ordered TiSi0.5Ge0.5 (P-6m2) by DFT-PBEsol -> formation energy per atom -0.44 eV/atom
wurtzite BP by PBE+D4 -> formation energy per atom -0.51 eV/atom; vs observed: BP (cubic, F-43m): formation enthalpy -0.598 eV/atom (298 K)
TaInS2 (P-6m2) by PET-MAD-S 1.6 (machine-learned potential) -> formation energy per atom -1.03 eV/atom
AlB5N6 (P-62m) by rVV10 -> formation energy per atom -1.13 eV/atom
SnSSe (Cm) by PBE+D3(BJ) -> formation energy per atom -0.46 eV/atom
Sb2Te3 (R-3m) by PBE+D3 (remark: doubtful: it includes the strain energy of another functional's geometry) -> formation energy per atom -0.13 eV/atom; vs observed: formation enthalpy -59.05 kJ/mol (powder, 298 K, EMF with glycerol electrolyte)
orthorhombic TiNiSi (Pnma) by DFT-PBEsol (remark: doubtful: it includes the strain energy of another functional's geometry) -> formation energy per atom -0.91 eV/atom
ordered Sn0.375Si0.625 (Amm2) by DFT (LDA) -> formation energy per atom 0.14 eV/atom